Simulation summary

Compound, Space group, System, Method, Remark, Result, measured
thortveitite (Sc2Si2O7), C2/m, "Cu substituting for Si, 25% Cu", LAK, -, M_tot per cell 3 μB; largest atomic spin magnetic moment 1.132 μB, -
HfSn₂PtS₈, P3m1, "selenium replacing sulfur (SeS) (site 6 of 8), 1 out of 24", r2SCAN, doubtful: it includes the strain energy of another functional's geometry, substitution energy E_sub 0.2 eV, -
MnRhCoGe, F-43m, -, MS1, -, "near-Fermi-level density of states (DOS, window half-width ≈ 0.4 eV) 0.311 states/eV per atom; spin polarisation near the Fermi level 76.12 %; largest atomic spin magnetic moment 3.489 μB", -
CdSiN₂, I4̄2d, "(110) surface, film 6.7 angstroms in thickness", HSE06, -, surface energy per unit area 1.9 J m-2, -
epsilon1-Cu3Ge, Pmmn, -, r2SCAN, -, V/N 12 A^3/atom, -
WIr₂Rh, Amm2, "neutral rhodium-on-tungsten antisite defect (RhW) (site 2 of 2), 32 atoms/cell", r2SCAN, -, "near-Fermi-level density of states (DOS, window half-width ≈ 0.4 eV) 0.730 states/eV per atom", -
Y₂Si₂O₇, P4₃2₁2, -, HSE06, -, Hill shear modulus 72.37 GPa; polycrystalline Young's modulus (Hill) 188.1 GPa; second-order elastic constant C11 295.3 GPa; second-order elastic constant C12 101.0 GPa; second-order elastic constant C13 76.60 GPa; second-order elastic constant C33 309.4 GPa, "Y2Si2O7 (C2/m): shear modulus 65 GPa; Y2Si2O7 (beta (type C), C2/m): Young's modulus 188 GPa (ceramic, 300 K, nanoindentation)"
BaSr2La4O9, R3, -, PBEsol, -, V/N 18 A^3/atom, -
K₈Na₃Tl₁₃, R3̄m, "neutral vacancy on the potassium sublattice (VK) (16-fold site), 24 atoms/cell", r²SCAN+SOC, "doubtful: the average over energy may be far from the value at the Fermi level itself, and can even change the other way", "near-Fermi-level density of states (DOS, window half-width ≈ 0.4 eV) 0.356 states/eV per atom", -
ordered Hf₀.₅Zr₀.₅Ga, I4₁md, "(110) surface, film 8.1 angstroms in thickness", HSE06, -, "near-Fermi-level density of states (DOS, window half-width ≈ 0.2 eV) 0.570 states/eV per atom", -
LiAgAl₂Se₄, I4̄2m, "neutral silver-on-aluminum antisite defect (AgAl), relative to the pure elements, supercell of 40 atoms", PBEsol, -, ΔEf 3.2 eV, -
HfAg, P4/nmm, "(001) surface, film 19.6 angstroms in thickness", HSE06, -, work function φ 4.3 eV, -
V₃CrAl₂C₂, P3m1, "(112̄0) surface, film 4.3 angstroms in thickness", r2SCAN, -, "near-Fermi-level density of states (DOS, window half-width ≈ 0.2 eV) 0.477 states/eV per atom", -
In₄Sn₄Bi₃Sb, P3m1, -, SOGGA11, -, "near-Fermi-level density of states (DOS, window half-width ≈ 0.4 eV) 0.461 states/eV per atom", -
PbSb2O6, P-31m, -, PBEsol, -, V/N 15 A^3/atom, volume 14.54 Å³/atom (diffraction)
ordered Cd₀.₆Zn₀.₄S, R3m, -, DD-PBE0, -, calculated maximum gap around the Fermi energy 2.379 eV; calculated HOMO-LUMO gap 2.379 eV, -
Sc₄AsS₃, I4/mmm, -, r2SCAN, -, cell length a 5.284 angstrom; c-axis lattice parameter 10.56 angstrom, -
In₆GaP₄As₃, P1, "neutral gallium-on-phosphorus antisite defect (GaP) (site 1 of 4), 28 atoms/cell", r2SCAN, doubtful, M_tot per cell 0.405 μB; largest atomic spin magnetic moment 0.049 μB, -
NbW₂Al, Immm, -, HISS, doubtful: it relaxed to a cell whose proportions differ from the given one's by over 8%, calculated energy band gap 0.0 eV, -
ordered Zr₀.₅Ti₀.₅Au₃, C2/m, "neutral titanium-on-gold antisite defect (TiAu) (next to 8 Au, 2 Ti and 2 Zr), 32 atoms/cell", OFR2, -, "near-Fermi-level density of states (DOS, window half-width ≈ 0.4 eV) 0.711 states/eV per atom", -
GaAl₆NP₆, Cm, "mercury replacing aluminum (HgAl) (site 2 of 6), 1 out of 18", r2SCAN, doubtful, substitution energy E_sub 2.8 eV, -
SrLaTeSe, R3m, "(11-20) surface, 11.0 Å film", r²SCAN+rVV10, -, surface energy per unit area 0.9 J m-2, -
Sc6HfZrO12, Pm, -, r2SCAN, -, crystal density 5.507 g/cm^3; average distance from each atom to its closest neighbor 2.106 angstrom; cell length a 8.495 angstrom; lattice parameter b 3.118 angstrom; c-axis lattice parameter 8.711 angstrom; β (conventional cell) 107.1 deg, -
Re₃SnS₄Te₄, R3m, "selenium replacing sulfur (SeS) (next to 3 Re), 1 out of 16", rev-vdW-DF2, -, "near-Fermi-level density of states (DOS, window half-width ≈ 0.4 eV) 0.416 states/eV per atom", -
GaAl2As2Sb, Imm2, "(010) surface, 12.4 Å film", r²SCAN+D3(BJ)-ATM, -, electron affinity 4.0 eV, -
CdRbCO3F, P-6c2, "K-for-Rb substitution, 1 in 6", r2SCAN, -, substitution energy E_sub 0.0 eV, -
W₄Ir₅Zn, P4/mmm, "neutral carbon in an interstitial position (Cᵢ), relative to the pure elements, supercell of 40 atoms", r²SCAN+SOC, doubtful: it includes the strain energy of another functional's geometry, ΔEf 1.1 eV, -
NbCo₂Cu, Fm3̄m, -, PBEsol, -, "near-Fermi-level density of states (DOS, window half-width ≈ 0.4 eV) 0.597 states/eV per atom", -
Al2AsSb, R-3m, "(010) surface, 7.6 Å film", HSE06, -, "near-Fermi-level density of states (DOS, window half-width ≈ 0.2 eV) 0.362 states/eV per atom", -
SrRu₂GeP, I4mm, "calcium replacing strontium (CaSr), doped with 20% calcium", BEEF-vdW, -, "near-Fermi-level density of states (DOS, window half-width ≈ 0.4 eV) 0.477 states/eV per atom", -
IrGeP, Pmn2₁, "(010) surface, film 10.8 angstroms in thickness", HISS, -, surface energy per unit area 2.6 J m-2, -
PtAg, P4/nmm, "(110) surface, film 5.9 angstroms in thickness", r2SCAN, -, "near-Fermi-level density of states (DOS, window half-width ≈ 0.2 eV) 0.714 states/eV per atom", -